Calculated properties

Formula & Symmetry & System & Functional & Remark & Result & experiment \\
\hline
YTaO4 & P21 & - & HSE06@PBE & - & calculated smallest direct gap 5.282 eV & YTaO4 (C2/c): band gap = 5.0 eV (transmittance) \\
YNbO4 & P2/c & (001) surface, 5.3 Å film & GGA-PBEsol & - & mean distance to the nearest neighbour 1.920 Å; distance between the film's outermost nuclei 4.527 Å; shortest distance between two atoms 1.831 Å & - \\
IrCu & P-6m2 & (11-20) surface, 8.0 Å film & MACE-MPA-0 (machine-learned potential) & - & surface energy 2.12 J/m² & - \\
Bi₄SSe₅ & - & bismuth-site lead (site 2 of 4) in a sheet, substituted fraction x = 1/8 & GGA-PBE & doubtful & work function 5.80 eV & - \\
(100)-oriented MgHg₂STe₂ surface & Imm2, no. 44 & 6.7 Å thin film & GGA-PBE & - & ionization energy 5.04 eV & - \\
Sc₃GaO₆ & R3, no. 146 & - & GGA-PBEsol & - & static dielectric constant 19.4 & - \\
(11-20)-oriented delafossite copper indium oxide surface & R-3m, no. 166 & 6.6 Å thin film & GGA-PBEsol & - & mean distance to the nearest neighbour 1.894 Å; distance between the film's outermost nuclei 5.017 Å; shortest distance between two atoms 1.812 Å & - \\
tetragonal SrTiO3 & I4/mcm & (100) surface, 11.0 Å film & GGA-PBEsol & - & ionization energy 6.32 eV & SrTiO3 (cubic perovskite, Pm-3m): ionisation energy = 7.5 eV ((001) face, photoelectron spectroscopy) \\
hafnium silicon selenide (HfSiSe) & P4/nmm, no. 129 & neutral selenium vacancy, in-plane strain: -1% biaxial, plane: (001), cell size: 24 atoms, μi = μi(pure element) & rSCAN & doubtful: it includes the strain energy of another functional's geometry & formation energy 3.45 eV & - \\
ilmenite-type NiMnO₃ & - & - & r²SCAN & not the ground state & magnetic moment 1.00 μB per atom & saturation moment per atom = 0.088 μB (298 K, room temperature, not ground state) \\
cupric oxide (CuO) & P4₂/mmc, no. 131 & oxygen-site nitrogen, 6.25% N doping & GGA-PBE & - & density of states within about 0.4 eV of the Fermi level 0.554 states/eV per atom & - \\
SnGeO4 & P-3m1 & - & rVV10 & - & lattice constant a 3.105 Å; lattice constant c 9.053 Å & - \\
GaInSe₂ & - & freestanding sheet & GGA-PBEsol & - & calculated widest gap near the Fermi level 1.324 eV; calculated gap between filled and empty levels 1.324 eV & - \\
niobium carbide (NbC) & - & film with its surfaces parallel to the (001) planes, ~9 Å thick, outermost Nb replaced by Hf & r²SCAN & - & work function 3.47 eV & - \\
ScAl2N3 & P3m1 & neutral N vacancy (next to 1 Al and 3 Sc), 24-atom cell & GGA-PBEsol & - & mean outward shift of the defect site's first shell of neighbours -0.024 Å; largest shift of a host atom 0.033 Å & - \\
(0001)-oriented hexagonal close-packed lutetium surface & - & 16.4 Å thin film & revPBE & - & work function 3.10 eV & Lu (hcp, P63/mmc): work function = 3.3 eV \\
(110)-oriented BaGe₅ surface & Imma, no. 74 & 6.3 Å thin film & WC & - & density of states within about 0.2 eV of the Fermi level 0.250 states/eV per atom & - \\
Ba₂S₃ & I4₁md, no. 109 & barium-site yttrium (5-fold site), 25% Y doping & GGA-PBE & doubtful & calculated widest gap near the Fermi level 0.368 eV & - \\
MoWSSe₃ & Pmn2₁, no. 31 & freestanding sheet, 4 layers thick & PBE+D3(BJ) & doubtful & electron effective mass 0.74 electron masses & - \\
CdMgCl₄ & C2/m, no. 12 & - & PBE+D3(BJ) & - & hole mass (harmonic mean over directions) 1.459 m_e; shear modulus (Hill average) 11.53 GPa; Young's modulus (Hill average) 29.55 GPa; Poisson's ratio (Hill average) 0.282 & - \\
Sn₂SiGe₅ & Cm, no. 8 & - & GGA-PBE & - & calculated band gap 0.00 eV & - \\
GaCaLiAs₂ & P3m1, no. 156 & - & GGA-PBEsol & - & lattice constant a 4.173 Å; lattice constant c 6.968 Å; density 4.213 g/cm³; mean distance to the nearest neighbour 2.574 Å; shortest distance between two atoms 2.430 Å & - \\
MoWS₄ & - & freestanding sheet & GGA-PBEsol & - & electron affinity 4.05 eV & - \\
Sc₂Se₂Te & - & tellurium-site arsenic in a sheet, substituted fraction x = 1/7 & GGA-PBEsol & - & lattice constant a 3.902 Å; height between the outermost atoms 6.576 Å; mean distance from the doped site to its 6 nearest neighbours 2.821 Å; change in area per atom -1.830 % & - \\
MoSeTe & P6₃mc, no. 186 & - & rev-vdW-DF2 & - & lattice constant a 3.419 Å; lattice constant c 13.48 Å & - \\
(100)-oriented GeSc₂Te₄ surface & I-4m2, no. 119 & 8.7 Å thin film & LDA & - & surface energy 0.42 J/m² & - \\
Lu4Se3S & Pm-3m & - & GGA-PBE & - & density of states within about 0.4 eV of the Fermi level 0.443 states/eV per atom; highest zone-centre vibration of the computed cell 221.9 cm⁻¹; energy of mixing from LuS and LuSe in the Fm-3m structure 20.26 meV/atom & - \\
(001)-oriented Ni₄Co surface & C2/m, no. 12 & 15.7 Å thin film & r²SCAN & doubtful: it includes the strain energy of another functional's geometry & surface energy 2.60 J/m² & - \\
SnPb₂Se₃ & P-1, no. 2 & tin-site bismuth, substituted fraction x = 1/4 & LDA & - & lattice constant a 4.225 Å; lattice constant b 7.433 Å; lattice constant c 11.15 Å; mean distance from the doped site to its 6 nearest neighbours 2.954 Å; change in volume per atom 1.148 % & - \\
Co₄FeMn₃B₄ & Amm2, no. 38 & - & PET-OMat-S (machine-learned potential) & - & formation energy -0.31 eV per atom & - \\
NbHfCN & P-6m2, no. 187 & neutral nitrogen vacancy, 32-atom cell, chemical potentials of the pure elements & GGA-PBE & doubtful: it includes the strain energy of another functional's geometry & formation energy 2.84 eV & - \\
SnPtS2Se2 & Pm & sheet, 3 layers & HSE & - & calculated band gap 1.31 eV & - \\